Simulation summary

Within r²SCAN, the (101) surface of CuCd2InS4 (I-42m) is found to have a surface energy σ of 0.52 J m-2. CaIn2P2 (#194) was studied in AMSET without the carriers' screening of phonons (r2SCAN's bands fitted to HSE06's, with spin-orbit coupling), where its polar optical phonon (POP) fraction of intrinsic electron scattering at 600 K equals 96 %, its AMSET n-type PF_best/PF_worst at 600 K and the optimal doping for the best axis equals 4.3, its AMSET-calculated best-axis power factor (PF) at 600 K, maximized over electron concentration equals 50.5 μW/(cm K²), its electrical conductivity at an electron concentration of 10¹⁹ cm⁻³ and 600 K (AMSET) equals 95 S/cm and its μn from AMSET at 600 K and 10¹⁹ electrons/cm³ equals 59 cm²/(V s). Within r²SCAN, Ag3SbO4 (#20) is found to have a formation energy of -0.77 eV/atom. Within r2SCAN+rVV10, Ba8AuN4 (#166) is found to have a G of 10 GPa and a modulus of elasticity of 27 GPa. hexagonal BaCoO3 was studied in r²SCAN (remark: the magnetic order is undecided), where its maximum magnetic moment on an individual atom equals 0.77 Bohr magnetons, its saturation magnetic polarisation Js equals 0.18 T, its Fermi-level spin polarization magnitude equals 100 % and its energy gain of the FM state over the most stable alternative spin configuration equals 2 meV per magnetic atom. In experiments on it, the ordered moment is 0.53 μB (hexagonal, chains of face-sharing CoO6 octahedra, for Co, neutron powder diffraction). Within Boltzmann equation in the hybrid HSE06, Cr2O(PO4) (#15) (remark: without scattering by spins) is found to have a ratio of largest to smallest principal lattice thermal conductivity at 300 K from the phonon Boltzmann equation at the HSE06 level of 1.70, a HSE06-BTE phonon thermal conductivity at 300 K, minimised over all directions of 6.93 W/m-K and an orientation-averaged phonon thermal conductivity at 300 K calculated with the HSE06 hybrid functional of 8.57 W/m-K. Within r²SCAN, CdZnTe2 (I-42d) is found to have a high-frequency dielectric constant of 7.70. Within r²SCAN, Ba4PdO6 (R-3c) is found to have a calculated density of 6.51 g/cm3, an energy above the convex hull of competing phases of -12 meV per atom and a crystal binding energy relative to isolated atoms of 4.97 eV/atom.